Simulation summary

Rh2CuTi3 (Cmmm); DFT-HSE06; computed energy band gap: 0.00 eV
Mo2WB2 (P4/mbm); BEEF-vdW; computed energy band gap: 0.00 eV
Zn3S2Se (P31m); r2SCAN0; computed energy band gap: 4.02 eV
AgHg2GaSe3S (Cm); r2SCAN+rVV10; formation energy per atom: -0.39 eV/atom
RbCaH2F (P4/mmm); r2SCAN+D4; computed smallest valence-to-conduction band gap at the same k-point: 3.554 eV
Cu2ZrP2 (P-3m1); r2SCAN+SOC; cell volume per atom: 15.4 A^3/atom
MgCd5Se4Te2 (P31m); DFT-PBEsol; computed energy band gap: 0.67 eV
Zn2SiGeSe6 (R3), +1.5% uniaxial strain along [0001]; r2SCAN+D3(BJ); lattice constant a: 6.359 angstrom; c lattice constant: 18.96 angstrom; crystal density: 5.291 g/cm^3; average nearest-neighbor distance: 2.397 angstrom; d_min(Si–first shell): 2.470 angstrom; maximum first-shell bond length around silicon: 2.477 angstrom
VAu4 (C2/m); DFT-HSE06; magnetic moment per atom: 0.00 μB per atom [measured: VAu4 (I4/m): saturation moment per atom 0.2013 μB (pulsed-field magnetization)]
rhombohedral KNbO3, (0001) biaxial strain, ε = -1%; DFT (LDA); computed energy band gap: 2.21 eV
ordered GaP0.4As0.6 (C2); M06-SX; computed smallest valence-to-conduction band gap at the same k-point: 2.068 eV [measured: GaP0.4As0.6 (alloy, F-43m): band gap 1.91 eV (300 K)]
Y3GeC (Pm-3m); r2SCAN-L; mean density of states in a window of roughly ±0.4 eV centred on EF: 0.429 states/eV per atom
VRuSi (I4mm); DFT-PBEsol; formation energy per atom: -0.53 eV/atom
NaTaN2 (R-3m), at 5 GPa; DFT-r2SCAN; cell volume per atom: 11.5 A^3/atom
Cd2Be4S3Se3 (P3m1); DFT-PBEsol; orientationally averaged effective hole mass (harmonic average): 0.619 m0; Voigt–Reuss–Hill shear modulus: 34.69 GPa; Young's modulus (Voigt–Reuss–Hill average): 89.60 GPa; second-order elastic constant C11: 111.8 GPa; second-order elastic constant C12: 45.20 GPa
NaLa2InTe4 (P2/m); DFT-r2SCAN; cell volume per atom: 36.5 A^3/atom